Calculated properties

Al4 Mn1 Ni1 Rh2 (#65); GGA-PBEsol; volume 12.7 Å³/atom
B2 Fe1 Ni1 (#119); GGA-PBEsol; magnetization M 0.25 μB per atom
O4 Si1 Sn1 (#5), -2% strain applied along the [100] axis; GGA-PBE; first-shell Si bond distance (max.) 1.642 angstrom; average transverse strain 0.146 %
klockmannite copper(II) selenide (#194); PBEsol+D3(BJ); N(E) within ~0.4 eV of EF 0.342 states/eV per atom
hcp Pt (P63/mmc); PET-OMat-S (machine-learned potential); energy relative to the face-centred cubic (fcc) structure 57.50 meV atom⁻¹
Cd1 S2 Se2 Zn3 (#156), under 6 GPa pressure; HSE06+D3(BJ)-ATM; theoretical minimum direct energy gap 1.939 eV
silica (SiO2) (#46), -0.75% strain applied along the [100] axis; HSE06@PBE; theoretical minimum direct energy gap 7.678 eV [experimental value: unstrained SiO2 (P42/mnm): optical gap = 8.75 eV (single crystal, 290 K, optical absorption threshold)]
Ge1 O8 Ti3 (#115); GFN1-xTB (tight binding) (remark: doubtful: it relaxed to a cell whose proportions differ from the given one's by over 8%); volume 10.2 Å³/atom
In1 N6 Sc2 Y3 (#156); GGA-PBE; volume 13.4 Å³/atom
Al3NP2 (C222); MACE-MPA-0 (machine-learned potential); volume 16.6 Å³/atom
ZrMo2O8, sheet, +2% biaxial strain in its plane; GGA-PBE (remark: doubtful); hole conductivity effective mass (directional harmonic mean) 5.720 m_0
Al1 B2 Ga1 N4 (#8), (100) biaxial strain, ε = -1%; HSE06@PBE; theoretical minimum direct energy gap 5.492 eV
In1 Sc1 Te3, nanosheet; MACE-MPA-0 (machine-learned potential) (remark: without LO-TO splitting); top zone-centre optical mode 206 1/cm
Al2 In1 N3 (#156), (0001) biaxial strain, ε = -1.5%; GGA-PBEsol; theoretical band-gap energy 1.06 eV
As1 Ga5 P3 Sb1 (#8); r2SCAN meta-GGA (remark: doubtful: the gap is so narrow that the bands may be crossed or inverted); theoretical minimum direct energy gap 0.143 eV
Ge2 Ni1 Pt3 Si2 (#6), +2.4% strain applied along the [001] axis; GGA-PBEsol; N(E) within ~0.4 eV of EF 0.307 states/eV per atom; strain energy 3.825 meV atom⁻¹; uniaxial stress (tension positive) 3.293 GPa